{"compound": "B1 ScN", "method": "PBEsol", "V/N [Å^3/atom]": 11.2, "experiment": "volume = 10.94 Å³/atom (diffraction)"}
{"compound": "BaAg2SnSe4", "space_group": "I222, #23", "system": "(010)-oriented surface, 11.6 Å thick film", "method": "PET-MAD-S 1.6 (machine-learned potential)", "surface formation energy [J m-2]": 0.25}